DFT results

We ran DFT (r2SCAN) on Ni5FeCo4 in P4/mmm and found that its net magnetic moment μ is 1.41 μ_B/atom. We ran DFT (LDA) on D022 VPd3 in I4/mmm and found that its net magnetic moment μ is 0.00 μ_B/atom. We ran DFT-PBEsol on VSe (vanadium monoselenide) in P6_3/mmc (+2.4% biaxial strain in the (10-10) plane, other dimensions held) (remark: not the ground state) and found that its net magnetic moment μ is 1.11 μ_B/atom. When CaIn2BaCl6 in R3 is calculated with AM05, the electron band mass is 0.99 m_0. We ran DFT-PBEsol on PbTe2 in I4/mcm and found that its formation energy is -0.20 eV per atom. When Y2AuMg in Fm-3m (-1% biaxial strain in the (111) plane) is calculated with PET-OMat-S (machine-learned potential), the volume per atom is 24.6 Å³/atom. We ran hybrid DFT (HSE06) on MgIn2Se2Te2 in C2 (-2.4% biaxial strain in the (001) plane) and found that its electron band mass is 0.18 m_0. We ran MACE-MPA-0 (machine-learned potential) on Ge (germanium) in Pm-3n and found that its volume per atom is 19.9 Å³/atom. In the lab, Ge (Fd-3m) shows a volume of 22.64 Å³/atom (298 K, diffraction). When L12 YPt3 is calculated with DFT (r2SCAN), the computed bandgap energy is 0.00 eV. We ran DFT (r2SCAN) on rhombohedral BiAlO3 (+2.4% uniaxial strain along [11-20]) and found that its electron band mass is 0.36 m_0. We ran PET-OMat-S (machine-learned potential) on LaPtPdAl2 in P4/nmm and found that its Hill-averaged shear modulus G_H is 16.80 GPa, its polycrystalline Young's modulus (Hill) is 47.81 GPa, its elastic stiffness coefficient c11 is 142.7 GPa, its elastic stiffness coefficient c12 is 76.46 GPa, its elastic stiffness coefficient c13 is 89.89 GPa and its elastic stiffness coefficient c33 is 137.2 GPa. We ran DFT (r2SCAN) on YIn2BiTe4 in P2/m and found that its Hill-averaged shear modulus G_H is 19.31 GPa, its polycrystalline Young's modulus (Hill) is 48.09 GPa, its polycrystalline Poisson's ratio ν (Hill average) is 0.245, its speed of sound (longitudinal, polycrystalline) is 3.017 km/s, its v_t (polycrystal) is 1.753 km/s and its θ_D from elastic constants is 178.2 K. When RbKCdO2 in I4mm (-1.5% biaxial strain in the (001) plane) is calculated with PBEsol+D3(BJ), the volume per atom is 21.0 Å³/atom. When In2PAs in R-3m is calculated with optB88-vdW, the formation energy is -0.09 eV per atom. When Ti6FeGa2 in P-62m is calculated with DFT (r2SCAN), the formation energy is -0.32 eV per atom. We ran GFN1-xTB (tight binding) on Be3HgSe4 in P-43m and found that its Hill-averaged shear modulus G_H is 47.71 GPa, its polycrystalline Young's modulus (Hill) is 117.7 GPa, its elastic stiffness coefficient c11 is 118.3 GPa, its elastic stiffness coefficient c12 is 51.51 GPa, its elastic stiffness coefficient c44 is 60.57 GPa and its polycrystalline Poisson's ratio ν (Hill average) is 0.234. We ran DFT (r2SCAN) on Mg3Zn3Se5Te in P3m1 and found that its volume per atom is 25.4 Å³/atom. We ran DFT-PBEsol on Pb3S4 in Pbam and found that its formation energy is -0.33 eV per atom. When chalcopyrite copper aluminum disulfide is calculated with sX-LDA, the computed bandgap energy is 3.26 eV. As measured, CuAlS2 (I-42d) has a band gap of 3.49 eV (chalcopyrite, 300 K, direct, electroreflectance). When Ti2ScN in R-3m is calculated with DFT-PBEsol, the lowest optical-branch frequency at the BZ center (negative for an imaginary mode) is 107.8 cm^-1. When Ba2NiN2 in I4/mmm is calculated with DFT-PBEsol, the net magnetic moment μ is 0.38 μ_B/atom. When Sc2SbBi in R-3m is calculated with DFT-PBEsol, the computed bandgap energy is 0.00 eV. We ran DFT-PBEsol on InGaB2Sb4 in P1 and found that its D(E) averaged from about 0.4 eV below to about 0.4 eV above E_F is 0.114 states/eV per atom. We ran r²SCAN+rVV10 on AuPd4In in Cmmm and found that its volume per atom is 15.8 Å³/atom.